Computed values

rhombohedral ordered In0.5Al0.5Sb (R3m, rhombohedral), -1% uniaxial strain along [0001] / CHGNet 0.3.0 (machine-learned potential) / volume 33.1 Å³/atom
HfTi2MoO8 (Imm2) / MACE-MPA-0 (machine-learned potential) / volume 11.6 Å³/atom
Rb2Se3 (Cmc21) / PBEsol / volume 32.2 Å³/atom; vs lab value: volume 34.02 Å³/atom (diffraction)
LiNbS3 (R3c) / SevenNet-0+D3(BJ) (machine-learned potential) / volume 18.8 Å³/atom
rhombohedral ordered Sn0.2Ge0.4Si0.4 (R3m, rhombohedral) / PET-OMAD-S (machine-learned potential) / volume 23.5 Å³/atom
Cd4S2SeTe (P3m1) / PBE / volume 29.2 Å³/atom
hcp palladium, at 4.5 GPa / AM05 / volume 14.2 Å³/atom; vs lab value: Pd (Fm-3m) at ambient pressure: volume 14.75 Å³/atom (diffraction)
monoclinic Au3PtZrLu (Cm, monoclinic) / PBE / volume 19.3 Å³/atom
monoclinic ordered Hf0.25Zr0.75N (C2/m, monoclinic) / r2SCAN / volume 11.9 Å³/atom
orthorhombic PtW (Pmma, orthorhombic) / EAM (force field) / volume 16.8 Å³/atom
B1 potassium fluoride, +1.2% biaxial strain in the (111) plane / PBEsol+D3(BJ) / volume 18.0 Å³/atom; vs lab value: unstrained KF (Fm-3m): volume 19.11 Å³/atom (diffraction)
orthorhombic Ga6P5As (Pmm2, orthorhombic) / LDA / volume 20.1 Å³/atom